Computed values

| Crystal | Space group | System | Method | Remark | Result | expt. |
|---|---|---|---|---|---|---|
| Ag3CuS2 | I41/a | - | HSE06 | - | theoretical band gap 2.0 eV | Ag3CuS2 (tetragonal, I41/amd): band gap = 1.05 eV (298 K, direct, approximate value) |
| ZnInGaO₄ | P2₁/m, No. 11 | - | HSE06 | - | theoretical smallest direct band-gap energy E_g,dir 3.21 eV; bandgap calculated with spin–orbit coupling (SOC) 2.86 eV; calculated density 6.34 g/cc; signed distance to the hull of all other phases (positive above) 16 meV atom⁻¹ | ZnInGaO4 (R-3m): band gap = 3.27 eV (powder, optical gap); ZnInGaO4 (amorphous): density = 5.9 g/cm³ (film, X-ray reflectivity); ZnInGaO4 (phase not stated): band gap = 3.4 eV |
| PtGeTe | P2₁3, No. 198 | He interstitial defect | r2SCAN | in a cell of 12 atoms | He binding energy (one added atom) -1.86 eV; relaxation volume of one He interstitial 6.2 Å³ | - |
| hexagonal DyInO₃ | - | - | r2SCAN | - | formation energy from the elements -2.9 eV/atom | - |
| Ti3CuO | Cmcm | - | PBEsol | - | G 89 GPa; Young's modulus 228 GPa | - |
| MgPd5Sb | P4/mmm | - | r2SCAN | - | theoretical band gap 0.0 eV | - |
| Ca3Ga2P4 | C2/c | interstitial H | r2SCAN+rVV10, against HSE06's band edges | - | trap depth of the deepest defect level, relative to the nearest band edge 0.46 eV; position of the defect's donor level below E_CBM 1.21 eV; acceptor level position above E_v 0.46 eV; defect formation energy of interstitial hydrogen in the +1 charge state for E_F at the top of the valence band 0.88 eV | - |
| Ca₃Pd₄Ge₄ | Immm, No. 71 | - | PBEsol | - | mean atomic volume 19 Å^3/atom | - |
| Cu₂SiTeSe₂ | Imm2, No. 44 | - | r2SCAN | - | formation energy from the elements -0.3 eV/atom | - |
| PdIn₂₆N₂₇ | F4̄3m, No. 216 | - | HSE06 | the magnetic order is undecided | magnetic moment per atom 0.1 μB per atom | - |
| Pd7Se2 | P21/c | (10-1) surface | r2SCAN+rVV10 | perhaps lowered by a distortion | specific surface energy 1.2 J/m2 | - |
| Ag8Mg3Ga4NbF28 | P1 | - | r2SCAN | - | G 25 GPa; Young's modulus 65 GPa | - |
| Y₂PbS | I4₁/amd, No. 141 | - | r2SCAN | - | calculated density 6.55 g/cc; signed distance to the hull of all other phases (positive above) 78 meV atom⁻¹; E_coh 4.95 eV/atom; density of states at the Fermi level 0.17 per eV per atom | - |
| Bi₃SbS₆ | P2₁/m, No. 11 | - | r2SCAN+rVV10 | - | mean atomic volume 26 Å^3/atom | - |
| VS₅ | C2/c, No. 15 | treated as non-magnetic | r2SCAN+rVV10 | - | formation energy from the elements -0.4 eV/atom | - |
| Pd₃Se | Cmcm, No. 63 | - | r2SCAN+rVV10 | - | calculated density 10.16 g/cc; signed distance to the hull of all other phases (positive above) 24 meV atom⁻¹; E_coh 4.20 eV/atom; density of states at the Fermi level 0.26 per eV per atom | - |
| Cs₂ZnTe₂ | Ibam, No. 72 | - | HSE06 | - | theoretical band gap 3.0 eV | - |
| Y₃Co | Pnma, No. 62 | (010) facet | RPBE | - | non-dissociative H₂O adsorption energy with the RPBE functional -0.68 eV | - |
| C₆O₃N₆ | P2₁, No. 4 | - | HSE06 | - | theoretical band gap 3.8 eV | - |
| Tb2Ni2In | Cmmm | - | r2SCAN | 4f moments left out | magnetic moment per atom 0.0 μB per atom | - |
| Nb₃GaSi | Cmmm, No. 65 | (221) facet | r2SCAN | - | workfunction 4.5 eV | - |
| Sc₂Co₃Ge₅ | Cmc2₁, No. 36 | - | r2SCAN | - | G 63 GPa; Young's modulus 162 GPa | - |
| parkerite-type Rh₃Bi₂S₂ | - | - | r2SCAN | - | area-weighted mean surface energy from the Wulff construction 0.39 J/m2; Wulff area ratio A_{hkl}/A_total for the dominant form 63 %; flatness of the Wulff construction 3.319; elongation of the Wulff shape 1.15; equilibrium crystal shape (ECS) sphericity Ψ 0.69; formation energy at a particle size of 5 nm -0.338 eV/atom | - |
| Cd₃BeSe₄ | P4̄3m, No. 215 | - | r2SCAN+rVV10 | - | formation energy from the elements -0.7 eV/atom | - |
| Zn₃BeO₄ | I4̄2m, No. 121 | - | HSE06 | - | magnetic moment per atom 0.0 μB per atom | - |
| Ti₄CN₂ | Cmcm, No. 63 | - | r2SCAN+rVV10 | - | formation energy from the elements -1.5 eV/atom | - |
| Sc₂InTe₄ | Cmcm, No. 63 | - | r2SCAN+rVV10 | - | incompressibility 48 GPa | - |
| BeZnSi2As4 | I-4 | - | r2SCAN | - | calculated density 4.42 g/cc; signed distance to the hull of all other phases (positive above) 9 meV atom⁻¹; E_coh 3.53 eV/atom | - |
| LaV₃O₉ | P2₁/m, No. 11 | - | r2SCAN | - | electron polaron level below the CBM 1.34 eV; self-trapping energy E_ST for electrons 0.50 eV | - |
| SrYF5 | C2/c | - | r2SCAN+rVV10 | - | incompressibility 88 GPa | - |
| TiAl3-type Pd₃Tl | I4/mmm, No. 139 | (100) facet | r2SCAN | - | workfunction 4.6 eV | - |
| Y₄CI₅ | C2/m, No. 12 | (001) facet | r2SCAN+rVV10 | - | workfunction 4.0 eV | - |